First-principles data

1. Ca₃Sb₂S₄Te₂ (space group C2/m, #12), neutral Ca vacancy (site 1 of 2), 33-atom supercell: HSE06+D3(BJ) (remark: doubtful: the k-mesh, or the interpolation on it, may be too coarse) calculated largest energy gap near the Fermi level 1.451 eV
2. SnSb2Te4 (space group R-3m), Nb substituting for Sb, 1 in 8: LAK calculated E_LUMO − E_HOMO 0.000 eV
3. SrIr2Si2 (space group I4/mmm), neutral Ir-on-Si antisite, 45-atom cell, from the pure elements: GGA-PBEsol energy of formation 2.61 eV
4. Pd3Te (space group I-4): WC (remark: doubtful: it includes the strain energy of another functional's geometry) ΔE_f -0.16 eV/atom
5. zinc-blende InSb (space group F-43m): HSE06 calculated largest energy gap near the Fermi level 0.367 eV, calculated E_LUMO − E_HOMO 0.367 eV [measured: band gap 0.24 eV (zinc blende)]
6. In₂PAs (space group Cm, #8), neutral In vacancy (site 2 of 8), 32-atom supercell: HSE06 calculated largest energy gap near the Fermi level 0.698 eV, calculated E_LUMO − E_HOMO 0.000 eV
7. Ti₃C₂N (space group Immm, #71): GGA-PBEsol Debye temperature from elastic constants 987.6 K
8. Sn3Si4 (space group C2/m), neutral Sn vacancy (site 3 of 3), 42-atom cell: r²SCAN avg. 1NN radial relaxation around the defect (+ outward, − inward) -0.263 Å, max. displacement of host atoms 0.345 Å